Calculated properties

Task: estimate the GGA-PBEsol result for ScMnPb (P63/mmc).
Answer: ν_H 0.278, v_L (polycrystal) 3.970 km/s, v_t (polycrystal) 2.201 km/s and elastic-constant Debye temperature T_D 272.9 K

Task: estimate the PET-OMAD-S (machine-learned potential) result for Mg2BeHgZn2Te6 (C2).
Answer: volume per atom 29.5 Å^3/atom

Task: estimate the HISS result for PtNb2S4Se2 (C2/m).
Answer: D(E) averaged from about 0.2 eV below to about 0.2 eV above E_F 0.116 states/eV per atom

Q: What does GGA-PBEsol give for chalcopyrite CuInS2 (I-42d)?
A: The volume per atom is 20.8 Å^3/atom.
In experiments on CuInS2 (I-42d), the volume is 21.04 Å³/atom (diffraction).

Task: estimate the DD-r2SCANH result for Rb2Zn2OSe2 (C2/m) (+2% uniaxial strain along [100], other dimensions held).
Answer: theoretical direct band gap 3.794 eV

Task: estimate the GGA-PBEsol result for Pb3Ge11 (R3m).
Answer: bulk elastic modulus 53 GPa

Q: What does GGA-PBEsol give for BaCaAg2P2 (P-3m1)?
A: The volume per atom is 22.4 Å^3/atom.

Q: What does GGA-PBEsol give for La2Lu2S4TeSe (C2)?
A: The highest Γ-point phonon frequency of the simulation cell is 323.1 cm⁻¹.